Calculated properties

## ScCdGe (scandium cadmium germanide) in #186
DFT-PBEsol results
lowest q = 0 optical phonon frequency ν_opt (minus sign if imaginary): 15.16 cm^-1

## defect chalcopyrite HgIn2Te4 in #82
DFT (r2SCAN) results
theoretical direct gap E_g,dir: 0.973 eV
expt.: band gap 0.86 eV

## β-LiAl, -1% biaxial strain in the (001) plane
DFT-PBE results
average volume per atom: 16.0 Å^3/atom

## HfMoSi (hafnium molybdenum silicide) in #156
DFT (r2SCAN) results
DOS within ~0.2 eV of E_F: 0.511 states/eV per atom
⟨v_F⟩: 4.047 10⁵ m/s
isotropic shear modulus μ (Hill approximation): 42.40 GPa
E_VRH: 116.3 GPa
elastic stiffness constant C11: 206.9 GPa
elastic stiffness constant C12: 99.50 GPa

## CrB-type NiB, -2.4% biaxial strain in the (100) plane
DFT-PBE results
DOS within ~0.2 eV of E_F: 0.321 states/eV per atom
⟨v_F⟩: 4.164 10⁵ m/s
free-carrier plasma energy averaged over all directions: 4.689 eV
bulk resistivity × MFP, directional mean: 11.35 10⁻¹⁶ Ω m²
strain energy: 12.60 meV/atom
mean in-plane stress σ_∥ (positive = tensile): -10.79 GPa

## wurtzite BeO in #186, -1.5% biaxial strain in the (0001) plane
MACE-MPA-0 (machine-learned potential) results
strain energy: 4.918 meV/atom
mean in-plane stress σ_∥ (positive = tensile): -7.691 GPa

## CaC2-type YC2, -2% uniaxial strain along [001]
DFT-PBEsol results
lowest q = 0 optical phonon frequency ν_opt (minus sign if imaginary): 331.4 cm^-1

## TiAgGa2 in P-6m2
DFT-PBEsol results
remark: doubtful
electronic mean free path at T = 300 K: 5.851 nm